Simulation summary

| Compound | Symmetry | System | Theory | Remark | Result | expt. |
|---|---|---|---|---|---|---|
| NiPtLa$_{2}$N | P4/mmm | - | r2SCAN | - | lattice constant a 5.168 Å; lattice constant c 3.684 Å; density 9.208 g/cm³; mean distance to the nearest neighbour 2.405 Å | - |
| MgLa2GaN | P4/mmm | - | r2SCAN | - | lattice constant a 5.134 Å; lattice constant c 4.321 Å; density 5.627 g/cm³; mean distance to the nearest neighbour 2.562 Å; mean distance from Ga to its 12 nearest neighbours 3.447 Å | - |
| CuPt$_{3}$Sr$_{2}$ | R$\bar{3}$m | - | r2SCAN | - | lattice constant a 5.598 Å; lattice constant c 12.90 Å; density 11.72 g/cm³; mean distance to the nearest neighbour 2.838 Å; mean distance from Sr to its 16 nearest neighbours 3.254 Å | - |
| Ba2CoAuN | P4/mmm | - | r2SCAN | - | lattice constant a 5.754 Å; lattice constant c 3.532 Å; density 7.733 g/cm³; mean distance to the nearest neighbour 2.532 Å | - |
| molybdenum diarsenide | C2/m | uniaxial [001] strain of +4.5% | r2SCAN | - | lattice constant a 9.098 Å; lattice constant b 3.290 Å; lattice constant c 8.086 Å; density 7.845 g/cm³; mean distance to the nearest neighbour 2.537 Å; shortest distance from Mo to its first shell of neighbours 2.584 Å | MoAs2 (monoclinic OsGe2-type, C2/m): a = 9.062, b = 3.296, c = 7.715 Å (C12/m1 setting, powder XRD, on the paper's own axes) |
| CsAcSe2 | P63/mmc | +1.6% biaxial strain in the (11-20) plane | r2SCAN | - | lattice constant a 4.665 Å; lattice constant c 17.11 Å; density 5.405 g/cm³; mean distance to the nearest neighbour 3.293 Å; shortest distance from Cs to its first shell of neighbours 3.729 Å; longest distance from Cs to its first shell of neighbours 3.748 Å | - |
| 4H-SnS2 | P63mc | -3.6% uniaxial strain along [11-20] | r²SCAN+D3(BJ) | - | lattice constant a 3.649 Å; lattice constant c 12.01 Å; density 4.487 g/cm³; mean distance to the nearest neighbour 2.539 Å; shortest distance from S to its first shell of neighbours 2.539 Å; longest distance from S to its first shell of neighbours 2.588 Å | unstrained SnS2 (4H, P63mc): a = 3.645 Å; unstrained SnS2 (berndtite, P-3m1): density = 4.5 g/cm³ (synthetic) |
| Ag2CdGeTe2Se2 | C2 | -0.75% biaxial strain in the (100) plane | r2SCAN | - | lattice constant a 13.87 Å; lattice constant b 6.088 Å; lattice constant c 6.061 Å; density 5.820 g/cm³; mean distance to the nearest neighbour 2.546 Å; shortest distance from Ag to its first shell of neighbours 2.629 Å | - |
| cubic zirconium(IV) nitride | - | - | r2SCAN | - | lattice constant a 6.776 Å; density 7.039 g/cm³; mean distance to the nearest neighbour 2.215 Å | a = 6.74 Å (cubic (c-Zr3N4)), density = 7.15 g/cm³ (cubic (c-Zr3N4)) |
| TaNbW10 | P-1 | - | r2SCAN | - | lattice constant a 5.289 Å; lattice constant b 6.364 Å; lattice constant c 6.949 Å; density 18.05 g/cm³; mean distance to the nearest neighbour 2.742 Å | - |
| AlB$_{2}$P$_{3}$ | P3m1 | uniaxial [0001] strain of -1.5% | HSE06 | - | lattice constant a 3.402 Å; lattice constant c 8.465 Å; density 2.770 g/cm³; mean distance to the nearest neighbour 2.010 Å; shortest distance from Al to its first shell of neighbours 2.220 Å; longest distance from Al to its first shell of neighbours 2.338 Å | - |
| Rh$_{3}$V | Pm$\bar{3}$m | uniaxial [111] strain of -0.75% | r2SCAN | - | lattice constant a 3.768 Å; density 11.16 g/cm³; mean distance to the nearest neighbour 2.656 Å; shortest distance from Rh to its first shell of neighbours 2.656 Å; longest distance from Rh to its first shell of neighbours 2.673 Å; mean transverse strain 0.152 % | unstrained Rh3V (L1_2, Pm-3m): a = 3.795 Å |
| NiCoIr$_{2}$ | C2/m | - | r2SCAN | - | lattice constant a 8.524 Å; lattice constant b 2.647 Å; lattice constant c 4.612 Å; density 16.28 g/cm³; mean distance to the nearest neighbour 2.586 Å; β of the conventional cell 100.2 ° | - |
| MoZnF$_{6}$ | R$\bar{3}$ | - | r2SCAN | doubtful: two programs disagree under PBEsol | lattice constant a 5.083 Å | - |
| ScZn2 | P6/mmm | -3% biaxial strain in the (0001) plane | r2SCAN | - | lattice constant a 4.178 Å; lattice constant c 3.269 Å; density 5.905 g/cm³; mean distance to the nearest neighbour 2.579 Å; shortest distance from Zn to its first shell of neighbours 2.412 Å; longest distance from Zn to its first shell of neighbours 2.412 Å | - |
| InFeSc | I4mm | - | PBEsol | - | lattice constant a 3.282 Å; lattice constant c 9.559 Å; density 6.954 g/cm³; mean distance to the nearest neighbour 2.715 Å; mean distance from Fe to its 14 nearest neighbours 2.974 Å | - |
| ZnAgCaSi$_{2}$ | I$\bar{4}$m2 | +3% equibiaxial strain in (001) | r2SCAN | - | lattice constant a 4.316 Å; lattice constant c 10.30 Å; density 4.667 g/cm³; mean distance to the nearest neighbour 2.612 Å; shortest distance from Ca to its first shell of neighbours 3.264 Å; longest distance from Ca to its first shell of neighbours 3.359 Å | - |
| Pt$_{4}$Mo | I4/m | - | r2SCAN | - | lattice constant a 6.235 Å; lattice constant c 3.906 Å; density 19.16 g/cm³; mean distance to the nearest neighbour 2.743 Å; mean distance from Mo to its 12 nearest neighbours 2.768 Å | - |
| AuCuLu$_{10}$ | I4/mmm | uniaxial [001] strain of +1.2% | r2SCAN | - | lattice constant a 4.811 Å; lattice constant c 27.68 Å; density 10.42 g/cm³; mean distance to the nearest neighbour 3.187 Å; shortest distance from Au to its first shell of neighbours 2.972 Å; longest distance from Au to its first shell of neighbours 2.972 Å | - |
| B2 RuV | - | uniaxial [111] strain of +3% | r2SCAN | - | lattice constant a 2.998 Å; density 9.382 g/cm³; mean distance to the nearest neighbour 2.573 Å; shortest distance from Ru to its first shell of neighbours 2.573 Å; longest distance from Ru to its first shell of neighbours 2.664 Å; mean transverse strain -0.960 % | unstrained RuV (Pm-3m): a = 2.99 Å (diffraction) |
| Al$_{3}$GaAsSb$_{3}$ | P3m1 | uniaxial [0001] strain of -1.2% | r2SCAN | - | lattice constant a 4.282 Å; lattice constant c 13.91 Å; density 4.442 g/cm³; mean distance to the nearest neighbour 2.586 Å; shortest distance from Al to its first shell of neighbours 2.461 Å; longest distance from Al to its first shell of neighbours 2.658 Å | - |
| Al3Ni2 | Immm | +1% biaxial strain in the (100) plane | r2SCAN | - | lattice constant a 2.775 Å; lattice constant b 3.669 Å; lattice constant c 12.91 Å; density 5.010 g/cm³; mean distance to the nearest neighbour 2.435 Å; shortest distance from Al to its first shell of neighbours 2.428 Å | unstrained Al3Ni2 (P-3m1): density = 4.9 g/cm³ |
| molybdenum monoarsenide | P$\bar{6}$m2 | uniaxial [0001] strain of -2% | r2SCAN | - | lattice constant a 3.374 Å; lattice constant c 3.257 Å; density 8.836 g/cm³; mean distance to the nearest neighbour 2.539 Å; shortest distance from As to its first shell of neighbours 2.539 Å; longest distance from As to its first shell of neighbours 2.539 Å | - |
| TlK$_{2}$RbBr$_{4}$ | P2/m | +2.4% equibiaxial strain in (001) | r2SCAN | - | lattice constant a 8.389 Å; lattice constant b 4.848 Å; lattice constant c 8.047 Å; density 3.721 g/cm³; mean distance to the nearest neighbour 3.345 Å; shortest distance from Rb to its first shell of neighbours 3.429 Å | - |